First-principles data

- Nb5Ru3 [P4/mmm], neutral Ru vacancy (site 1 of 2), 32-atom cell: DFT-r2SCAN mean outward relaxation of the nearest neighbours around the defect -0.062 Å, maximum atomic displacement in the host lattice 0.116 Å
- B4Co4TaY [P4/mmm, No. 123], V_B (q = 0) defect (5-fold site), 40 atoms/cell: DFT-r2SCAN mean density of states in a window of roughly ±0.4 eV centred on EF 0.543 states/eV per atom
- Hg2ZnS3 [Cmc21], (100) surface, 18.1 Å film: HISS electron affinity χ 4.52 eV
- Ag2As2Si [I-42d, No. 122], (110) surface plane, 7.2 Å thick: r2SCAN+D3(BJ)-ATM E_vac − E_VBM 5.09 eV
- Ga2Ge2O7 [C2/m, No. 12], (010) surface plane, 12.8 Å thick: DFT-HSE06 E_vac − E_VBM 9.03 eV
- BaO3RhSr [C2/m, No. 12]: DFT-r2SCAN volume 16.1 A^3/atom
- Al2Ni2Y [I4/mmm, No. 139], (100) surface plane, 4.0 Å thick: DFT-HSE06 (remark: doubtful: it includes the strain energy of another functional's geometry) specific surface energy 1.50 J m-2
- ErPd2Sn [Fm-3m, No. 225]: DFT-HSE06 mean density of states in a window of roughly ±0.2 eV centred on EF 0.372 states/eV per atom, near-EF spin polarization 0.24 %, highest spin magnetic moment among all atomic sites 3.026 Bohr magnetons; vs observed: ordered moment 5.7 μB (for Er, rare-earth Mössbauer spectroscopy)
- BaO6V2 [P21/c, No. 14], (010) surface plane, 10.6 Å thick: DFT-HSE06 E_vac − E_VBM 7.46 eV
- HfGeO4 [I41/amd]: DFT-r2SCAN average electron effective mass 0.47 m₀
- CrI3Rb [C2/m, No. 12]: DFT-HSE06 volume 40.9 A^3/atom; vs observed: CrI3Rb (C2): volume 37.65 Å³/atom (diffraction)
- Fe4Ge2Hf [P42/mnm, No. 136], (100) surface plane, 6.9 Å thick: DFT-PBEsol magnetic moment per atom 0.72 μ_B/atom